First-principles data

DFT-PBEsol run on alpha-CdSO4 finished: atomic volume = 12.3 Å³ per atom [expt.: volume 12.12 Å³/atom (diffraction)]
HSE06@PBE run on MgZn3O4 [P3m1], neutral point defect V_O (site 1 of 4), calculated in a cell of 32 atoms finished: calculated largest spacing between adjacent energy levels near the Fermi level = 2.038 eV, calculated occupied-unoccupied gap = 2.038 eV [expt.: MgZn3O4 (alloy, P63mc): band gap 3.83 eV (film, optical absorption)]